Computed values

Nb2O5 (Pmmn), +1% uniaxial strain along [001] | HSE06@PBE | calculated band gap: 4.23 eV; vs experiment: unstrained Nb2O5 (amorphous): band gap = 3.4 eV
rutile TiO2 (P42/mnm), +1.5% biaxial strain in the (001) plane | PBE | relative change in the (001) interplanar spacing: -0.866 %
diamond cubic Si (Fd-3m) | CHGNet 0.3.0 (machine-learned potential) | empirically predicted hardness H_V: 6.403 GPa | polycrystalline longitudinal sound velocity: 7.473 km/s | polycrystalline transverse sound velocity: 4.302 km/s | Debye temperature derived from elastic moduli: 520.9 K; vs experiment: Vickers hardness = 12 GPa, longitudinal speed of sound = 8.47 km/s, transverse speed of sound = 5.33 km/s, Debye temperature = 645 K (cubic, single crystal)
trigonal Sn2InPd (P-3m1), (10-10) plane strained biaxially by +2.4% | TPSS | V/N: 24.7 Å³ per atom
trigonal Nb3WS7Se (P3m1) | PBE+D3(BJ) | a-axis lattice constant: 3.276 angstrom | unit cell dimension c: 24.13 angstrom | crystal density: 5.672 g/cm3 | mean distance to the closest neighbouring atom: 2.460 angstrom | shortest center-to-vertex distance in the S coordination polyhedron: 2.432 angstrom | longest center-to-vertex distance in the S coordination polyhedron: 2.462 angstrom
orthorhombic Au2Cs2I3Cl3 (Fmm2) | r2SCAN | calculated min. direct gap: 0.678 eV
orthorhombic ordered AlP0.4As0.6 (Imm2) | PET-MAD-S 1.6+D3(BJ) (machine-learned potential) | wavenumber of the lowest-lying optical phonon at the Brillouin zone centre (negative if imaginary): 79.94 cm^-1
Cd4HgSe5 (P3m1), P3m1 order with 10% unlike pairs | LDA | formation energy from the elements: -0.46 eV/atom
alpha-NaS (P-62m), (0001) plane strained biaxially by -1% | LDA | m_e*: 0.37 m_e
monoclinic Zn2Fe2Ca3P4 (C2/m) | PBE | V/N: 19.0 Å³ per atom
hexagonal NbMoN2 (P-6m2) | AM05 | V/N: 10.2 Å³ per atom
L12 PtFe3 (Pm-3m) | revPBE | Debye temperature derived from elastic moduli: 190.4 K